Computed values

* RbCuC2 (P4/mmm): HSE06 calculated minimum vertical gap between the valence and conduction bands 3.26 eV, ρ 2.80 g cm⁻³, energy above the lowest-energy combination of other phases 290 meV per atom
* SrPbZr₂S₆ (#26): HSE06 calculated minimum vertical gap between the valence and conduction bands 1.87 eV
* Pb₂MnReO₆ (#107): r2SCAN+U calculated minimum vertical gap between the valence and conduction bands 0.90 eV
* KCoS₂ (#63): r2SCAN calculated minimum vertical gap between the valence and conduction bands 0.32 eV
* B₃₂O₂₇S₁₄ (#1): r2SCAN+rVV10 calculated minimum vertical gap between the valence and conduction bands 3.68 eV
* RbCON₄H (#2): HSE06 calculated minimum vertical gap between the valence and conduction bands 5.23 eV
* zeta-niobia: HSE06 calculated minimum vertical gap between the valence and conduction bands 4.27 eV, ρ 5.24 g cm⁻³, energy above the lowest-energy combination of other phases 20 meV per atom [measured: density = 5.29 g/cm³ (B, X-ray); Nb2O5 (orthorhombic T-phase, Pbam): band gap = 3.42 eV (powder, UV-vis spectroscopy)]
* Ag₃F₁₃ (#1): PBE calculated minimum vertical gap between the valence and conduction bands 0.46 eV
* Tl2InBr3 (Amm2): HSE06 calculated minimum vertical gap between the valence and conduction bands 2.12 eV
* potassium monoferrite (KFeO₂) (#46): r2SCAN+U calculated minimum vertical gap between the valence and conduction bands 3.67 eV
* titanous chloride (TiCl₃) (#70): r2SCAN+U+rVV10 calculated minimum vertical gap between the valence and conduction bands 1.73 eV
* CsHSe (#160): HSE06 calculated minimum vertical gap between the valence and conduction bands 3.71 eV